We ran DFT-r2SCAN on SnGa2MgO6 [#146] and found that its elastic constant (C15) is -1.1 GPa.

We ran r2SCAN+rVV10 on C9H15N9OZn [Cc] and found that its nearest neighbours (C–H) is 1.09 Å, its nearest neighbours (C–O) is 1.24 Å, its nearest neighbours (N–N) is 1.29 Å, its nearest neighbours (C–N) is 1.33 Å and its nearest neighbours (Zn–N) is 1.97 Å.

When SnGa2Pd8 [#12] is calculated with DFT-r2SCAN, the unscreened plasma energy of free electrons is 5.24 eV, the least unscreened plasma energy over polarisations is 4.90 eV, the plasmonic quality −ε1/ε2 at 633 nm is 0.40, the sunlight absorbed by an opaque piece is 35 %, the daylight through a 10 nm film is 29 % and the width of hyperbolic range is 0.00 eV.

When Y2FeIr2 [Immm] is calculated with DFT-r2SCAN, the states at the Fermi level is 0.60 per eV per atom.

We ran r2SCAN+rVV10 on C12H13CdI2N5 [P-1] and found that its formation energy is -0.07 eV per atom.

We ran DFT-HSE06 on TiK2Sb2Se6 [#12] and found that its calculated band gap is 0.99 eV.

When TmNa3Si2O7 [#173] is calculated with r2SCAN shifted to the HSE06 gap, the refractive index at 589 nm (across c) is 1.59 and the refractive index at 589 nm (along c) is 1.60.

We ran DFT-r2SCAN on SrPdSnGe2 [I4mm] and found that its interband ε2 (3 eV) is 16 and its interband ε2 (5 eV) is 6.7.

We ran r2SCAN+U+rVV10 on NH4Fe(HCO2)Cl2 [#15] and found that its site moments (Fe) is 3.44 μB and its site moments (Cl) is 0.06 μB.

When AgPd6Ge [#123] is calculated with DFT-r2SCAN, the plasma frequency is 4.70 eV, the rms Fermi velocity is 4.59 ×10⁵ m/s, the resistivity times mean free path is 11.1 ×10⁻¹⁶ Ω m², the lowest plasma frequency is 4.41 eV, the highest plasma frequency is 5.24 eV and the resistivity times mean free path along best axis is 9.02 ×10⁻¹⁶ Ω m².

We ran r2SCAN+rVV10 on YCa4Se5 [#87] and found that its bulk modulus is 60 GPa.

We ran DFT-r2SCAN on Mg [Im-3m] and found that its interband ε2 (3 eV) is 1.9 and its interband ε2 (5 eV) is 0.38.

When La2RhZn5 [Cmcm] is calculated with DFT-r2SCAN, the electrons per atom (filled shells, Zn 3d) is 10 and the band centre from the Fermi level (filled shells, Zn 3d) is -7.36 eV.

When C10H9I3N2 [#2] is calculated with r2SCAN+rVV10, the electrons per atom (filled shells, C 2p) is 2.6, the band centre from the valence band top (filled shells, C 2p) is -5.66 eV, the electrons per atom (filled shells, H 1s) is 0.6, the band centre from the valence band top (filled shells, H 1s) is -6.81 eV, the electrons per atom (filled shells, N 2p) is 3.3 and the band centre from the valence band top (filled shells, N 2p) is -5.77 eV.

We ran DFT-r2SCAN on Rh2RuTa3 [#123] and found that its states at the Fermi level is 0.91 per eV per atom.

We ran r2SCAN+rVV10 on HfBaSeS2 [#123] and found that its mean electron effective mass is 0.26 electron masses.

Measurements on Ga2Ba (P6/mmm) find a quadrupole coupling of 18.4 MHz (for Ga, for ⁶⁹Ga, by nuclear magnetic resonance, on a powder). When Ga2Ba [#74] is calculated with DFT-r2SCAN, the quadrupole coupling size (Ga) is 5.83 MHz and the highest NQR line (Ga) is 3.14 MHz.

We ran r2SCAN+U on MnNa2CsO4 [#121] and found that its mean Bader basin volume (Cs) is 32.3 Å³, its mean Bader basin volume (Na) is 9.4 Å³, its mean Bader basin volume (Mn) is 7.9 Å³ and its mean Bader basin volume (O) is 18.2 Å³.

When Na4BrCl3 [#221] is calculated with DFT-r2SCAN, the energy above hull is 10 meV/atom, the cohesive energy is 3.21 eV/atom and the density is 2.49 g/cm³.

We ran DFT-r2SCAN on Mo5B2As [I4/mcm] (remark: metallic, and in good metals electrons carry most of the heat) and found that its bulk over shear modulus is 2.50, its longitudinal sound speed is 6.66 km/s, its transverse sound speed is 3.40 km/s, its mean sound speed is 3.81 km/s, its Debye temperature is 485 K and its minimum lattice thermal conductivity is 1.4 W/(m K).

When Fe4OF7 [#4] is calculated with r2SCAN+U, the formation energy is -2.40 eV per atom.

When AcAgHg2F8 [I-4m2] is calculated with DFT-r2SCAN, the volume is 15.5 Å³ per atom.

We ran r2SCAN+rVV10 on SnSbAs [Imm2] and found that its states at the Fermi level is 0.29 per eV per atom.

We ran DFT-r2SCAN on ZnZr2Sc3 [#123] and found that its bulk modulus is 72 GPa.

We ran r2SCAN+rVV10 on Cs2Pd2NpSe4 [C2/m] and found that its calculated band gap with spin-orbit coupling is 0.00 eV.

When PtZr5 [#123] is calculated with DFT-r2SCAN, the interband ε2 (0.5 eV) is 82, the interband ε2 (0.75 eV) is 62, the interband ε2 (1 eV) is 41, the interband ε2 (1.25 eV) is 35, the interband ε2 (1.5 eV) is 27 and the interband ε2 (2 eV) is 21.

We ran r2SCAN+rVV10 on NpMnTlTe3 [#11] and found that its nearest neighbours (Mn–Te) is 2.70 Å, its nearest neighbours (Np–Te) is 3.13 Å and its nearest neighbours (Tl–Te) is 3.41 Å.

When CdZnSeS [P3m1] is calculated with r2SCAN shifted to the HSE06 gap, the refractive index at long wavelengths is 2.40, the electronic permittivity is 5.75, the refractive index at 589 nm is 2.56, the birefringence at long wavelengths is 0.065, the birefringence at 589 nm is 0.151 and the onset of direct absorption at 1 per μm is 1.73 eV.

We ran DFT-r2SCAN on CoTi5 [#194] and found that its nearest neighbours (Ti–Co) is 2.43 Å and its nearest neighbours (Ti–Ti) is 2.62 Å.

When SnAl2Na2O6 [#162] is calculated with DFT-HSE06, the calculated band gap is 5.67 eV.

We ran DFT-r2SCAN on Al2AuZr2 [#12] and found that its reflectance (450 nm) is 45 %, its reflectance (550 nm) is 47 %, its reflectance (633 nm) is 53 % and its reflectance (650 nm) is 54 %.

When AcCo4O8 [C2/m] is calculated with r2SCAN+U, the largest spin moment within a sphere is 1.00 μB.